compound; space group; system; functional; result; lab value
ZrSi2Ge; I4/mmm; on the lattice of ZrGa2Ge; rev-vdW-DF2; "electronic density of states near the Fermi level (within about 0.2 eV) 0.549 states/eV per atom; average v_F 5.689 10⁵ m/s"; -
intermetallic CaPt3Ga4; P4/mmm; -; DFT (PBEsol); "electronic density of states near the Fermi level (within about 0.2 eV) 0.426 states/eV per atom; G_H 20.22 GPa; polycrystalline Young's modulus (Hill) 57.39 GPa; stiffness matrix element C11 128.4 GPa; stiffness matrix element C12 103.0 GPa; stiffness matrix element C13 113.5 GPa"; -
SiO2 (silica); Ibam; at 6 GPa; PET-MAD-S 1.6+D3(BJ) (machine-learned potential); mean atomic volume 11 A^3/atom; SiO2 (P3121) at ambient pressure: volume = 12.58 Å³/atom (diffraction)
Sr2SiGeO6; P21; -; DFT (PBEsol); static k value 11; -